Simulation summary

Formula & Symmetry & System & Method & Remark & Result & expt. \\
\hline
In1 N6 Y5 & C2/m & - & DFT (PBEsol) & - & avg. NN distance at the Y site (6 neighbors) 2.409 Å & - \\
Cd1 S3 Zn2 & R3 & +1% biaxial strain in the (0001) plane & HSE06@PBE & - & theoretical VBM–CBM gap 2.59 eV & - \\
N2 W1 Zr1 & P-6m2 & at 7.5 GPa & LAK & - & volume 11.1 Å3/atom & - \\
theta-Al2O3 & - & - & PET-OMAD-S+D3(BJ) (machine-learned potential) & - & volume 9.3 Å3/atom & volume 9.37 Å³/atom (diffraction) \\
wurtzite ZnTe & P63mc & - & DFT (PBEsol) & - & density 5.732 g/cc; average nearest-neighbor distance ⟨dNN⟩ 2.627 Å; unit-cell edge length a 4.281 Å; c-axis length 7.046 Å; avg. NN distance at the Zn site (4 neighbors) 2.628 Å & a = 4.31, c = 7.09 Å (wurtzite, 298 K); ZnTe (F-43m): density 5.64 g/cm³ (300 K) \\
C1 N2 Nb1 W2 & P-6m2 & -2.4% biaxial strain in the (0001) plane & DFT (PBEsol) & - & density of states within about 0.2 eV of the Fermi energy 0.278 states/eV per atom; energy difference ΔE with respect to the unstrained lattice 32.03 meV atom⁻¹; mean in-plane stress (negative in compression) -21.52 GPa & - \\
B1 N1 & P63/mmc & +1% biaxial strain in the (0001) plane & GFN1-xTB (tight binding) & - & wavenumber of the lowest-lying optical phonon at the Brillouin zone centre (negative if imaginary) 19.30 1/cm & - \\
L21-TiNi2Al & - & - & PET-OMat-S (machine-learned potential) & - & G_VRH 61.07 GPa; modulus of elasticity (Hill average) 162.9 GPa; elastic stiffness coefficient c11 204.9 GPa; elastic stiffness coefficient c12 142.9 GPa; elastic stiffness coefficient c44 95.92 GPa; ν_VRH 0.334 & TiNi2Al (phase not stated): Young's modulus 262.3 GPa (reaction phase in brazed joint, nanoindentation) \\
In1 S2 Se2 V1 & P-6m2 & - & PBE+D3(BJ) & - & density of states within about 0.2 eV of the Fermi energy 0.645 states/eV per atom; spin polarization near EF -36.89 %; max. atomic spin moment ms 0.620 μ_B & - \\
Fe1 Ga1 O3 & R-3 & - & SevenNet-0 (machine-learned potential) & - & volume 10.3 Å3/atom & - \\
Nb1 O6 Ta1 Zr1 & P3m1 & - & MACE-MPA-0 (machine-learned potential) & without LO-TO splitting & highest phonon wavenumber at q = 0 (without LO–TO splitting) 530 1/cm & - \\
zinc blende BP & F-43m & +1.6% biaxial strain in the (001) plane & PW91 & - & volume 12.1 Å3/atom & unstrained BP (F-43m): volume 11.68 Å³/atom (diffraction) \\
Mg5HgS3Te3 & P3m1 & - & DFT (PBE) & - & theoretical direct band gap 0.484 eV & - \\
Mg1 O3 Zn2 & Imm2 & -0.8% biaxial strain in the (001) plane & PET-OMAD-S (machine-learned potential) & - & volume 11.8 Å3/atom & - \\
Al1 In1 Sb2 & P-4m2 & +1% uniaxial strain along [100] & GW (G0W0 from LDA) & - & theoretical direct band gap 0.907 eV & - \\
Hf1 O2 Pb1 S1 & P4/mmm & at 12 GPa & PET-OMat-S (machine-learned potential) & without LO-TO splitting & highest phonon wavenumber at q = 0 (without LO–TO splitting) 573 1/cm & - \\
Br2 O2 W1 & Pmma & +1% uniaxial strain along [100] & PW91 & - & theoretical VBM–CBM gap 0.56 eV & - \\
Ba2 Ca2 Hg1 O8 Zn3 & P4/mmm & - & DFT (PBEsol) & - & volume 15.0 Å3/atom & - \\
Mo5 Si3 & P63/mcm & -3% uniaxial strain along [0001], other dimensions held & DFT (PBE) & - & density of states within about 0.4 eV of the Fermi energy 0.786 states/eV per atom; energy difference ΔE with respect to the unstrained lattice 18.54 meV atom⁻¹; uniaxial stress σ (positive in tension) -13.57 GPa & - \\
C2 Ca1 O6 Pb1 & R-3 & - & LDA+U & - & electron effective mass 1.14 mₑ & - \\
Au1 In1 O1 & Cmme & - & LAK & - & volume 22.3 Å3/atom & - \\
Ge2 Mg1 O5 & P-1 & - & DFT-LDA & - & theoretical VBM–CBM gap 2.69 eV & - \\
Hf1 S8 V2 W1 & P2/m & - & DFT-LDA & - & volume 16.9 Å3/atom & - \\
Bi1 Ge1 Sc1 Se4 & - & free-standing 2D crystal & hybrid DFT (HSE06) & doubtful & electron affinity χ 5.13 eV & - \\